Computed values

formula, space group, case, method, remark, result, experiment
BeZn4S5, R3m, -, GAM, -, electron band mass 0.24 mₑ, -
CaMoSiO5, C2/c, "bismuth atom occupying a silicon lattice site (Bi_{Si}), site fraction 1/4", DFT (r2SCAN), -, unit-cell parameter a 6.889 angstrom; b-axis lattice constant 8.929 angstrom; unit-cell edge length c 7.399 angstrom; average bond length at the dopant site (4 nearest neighbors) 2.150 angstrom; change in cell volume per atom 6.253 %, -
Ir3Se2Te4, C2/m, "(110)-oriented surface, 15.4 Å thick film", DFT (LDA), doubtful: it includes the strain energy of another functional's geometry, surface energy per unit area 1.48 J/m^2, -
Mn2Ge, P63/mmc, "Ag substituting for Mn (11-fold site), 25% Ag", DFT (LDA), -, density of states within about 0.4 eV of the Fermi energy 1.007 states/eV per atom; spin polarisation of the electronic states near the Fermi level -41.11 %; M_tot per cell 9.504 μB; maximum atom-resolved spin moment 3.275 μB, -
ScAuGa, P6_3/mmc, "(11-20)-oriented surface, 8.8 Å thick film", PET-OMat-S (machine-learned potential), -, surface energy per unit area 1.35 J/m^2, -
YZr2Ga, Cmcm, "(110)-oriented surface, 12.5 Å thick film", SCAN+rVV10, doubtful: it includes the strain energy of another functional's geometry, surface energy per unit area 1.73 J/m^2, -
Ti4AuZnC2, P-6m2, "aluminum atom occupying a zinc lattice site (Al_{Zn}), site fraction 1/4", DFT (r2SCAN), -, density of states within about 0.4 eV of the Fermi energy 0.614 states/eV per atom, -
Sr4CaB3PN5, Pm, large pair separation, DFT (r2SCAN), "doubtful: the cells may differ in a second way, such as a distortion that only some of them made, so their differences needn't come from the stated change", pair interaction energy (negative = attractive) -1.433 eV, -
Cr3Ir, Pm-3n, "cadmium atom occupying an iridium lattice site (Cd_{Ir}), site fraction 1/8", OFR2, doubtful: it includes the strain energy of another functional's geometry, substitution energy 2.63 eV, -
CoPd4Al5, P4/mmm, -, DFT (PBEsol), -, bulk modulus 173 GPa, -
La4GeAsS2, P2/m, "neutral La vacancy (next to 1 As, 2 Ge and 3 S), 32-atom cell, from the pure elements", SevenNet-0 (machine-learned potential), -, ΔE_f 3.59 eV, -
silver vanadium oxide, P-1, "tantalum atom occupying a vanadium lattice site (Ta_{V}) (site 2 of 2), site fraction 1/8", DD-r2SCANH, "doubtful: the cells may differ in a second way, such as a distortion that only some of them made, so their differences needn't come from the stated change", calculated largest E_g near the Fermi energy 2.952 eV; calculated ε(lowest unoccupied) − ε(highest occupied) 2.952 eV, "Ag2V4O11 (C2/m): band gap = 2.0 eV (nanostructure, diffuse reflectance)"
Ca2RhPt3, R-3m, "gold atom occupying a platinum lattice site (Au_{Pt}), site fraction 1/12", r2SCAN+D3(BJ), -, substitution energy 0.73 eV, -
La2LuScO6, P3m1, "(11-20)-oriented surface, 7.4 Å thick film", hybrid DFT (HSE06), -, mean nearest-neighbor separation 2.134 angstrom; film thickness (nucleus to nucleus) 6.075 angstrom; shortest interatomic distance 2.001 angstrom, -
Au2Ga5, C2/c, "(001)-oriented surface, 4.9 Å thick film", DFT (PBEsol), doubtful, density of states within about 0.2 eV of the Fermi energy 0.430 states/eV per atom, -
InSn3, -, "(0001)-oriented film, ~11 Å thick, outermost In replaced by Ga", DFT (PBEsol), -, mean nearest-neighbor separation 3.183 angstrom; thickness excluding van der Waals radii 8.193 angstrom; shortest interatomic distance between a substituted site and the remainder of the film 3.133 angstrom, -